DFT results

- cubic Li₂O (lithium oxide) (Fm-3m, no. 225): DFT (PBE) mean atomic volume 8.3 Å³ per atom [measured: volume 8.22 Å³/atom (diffraction)]
- rhombohedral Rh-Co compound RhCo(11-20) (R-3m, no. 166), film 4.0 angstroms in thickness: PET-OMat-S (machine-learned potential) surface energy σ 2.28 J m⁻²
- WMoSe2Te2 (P-6m2), neutral Mo-on-Te antisite, 24-atom cell, from the pure elements: DFT (PBE) (remark: doubtful: it includes the strain energy of another functional's geometry) E_form 3.55 eV
- Fe2CoNi (Cm): DFT (PBE) theoretical band gap 0.00 eV
- Cd3SeTe2 (P3m1), neutral Cd vacancy (next to 3 Se and 1 Te), 24-atom cell: revPBE (remark: doubtful: the moment doesn't fit the electron count, so bands are partly filled on this k-mesh) theoretical largest Eg near the Fermi energy 0.864 eV, theoretical energy gap between occupied and unoccupied states 0.000 eV
- rhombohedral Zn₂SSe(11-20) (R3m, no. 160), film 5.9 angstroms in thickness: HSE06@PBE theoretical minimum direct band gap 3.152 eV
- hexagonal NbWS₄ (niobium tungsten sulfide) (P-6m2, no. 187), neutral W antisite on the Nb site, 24-atom simulation cell: optB88-vdW D(E) averaged from about 0.4 eV below to about 0.4 eV above EF 0.288 states/eV per atom
- monoclinic BaSrSbVO₆ (Pm, no. 6): DFT (r2SCAN) magnetic moment per atom 0.07 μ_B/atom
- 2H-SnS₂, atomically thin sheet, 5-layer stack: PBE+D3(BJ) hole eff. mass (directional harmonic avg.) 1.880 mₑ
- C54 TiGe₂(010), film 4.3 angstroms in thickness: r²SCAN+rVV10 vacuum work function 4.73 eV
- HfSe2, neutral Se vacancy in a sheet, 36-atom cell: DFT-LDA (remark: doubtful) total spin magnetic moment of the cell 0.076 μ_B
- orthorhombic Au-Bi compound Au₃Bi(100) (Pmmn, no. 59), film 9.1 angstroms in thickness: DFT (PBEsol) D(E) averaged from about 0.2 eV below to about 0.2 eV above EF 0.373 states/eV per atom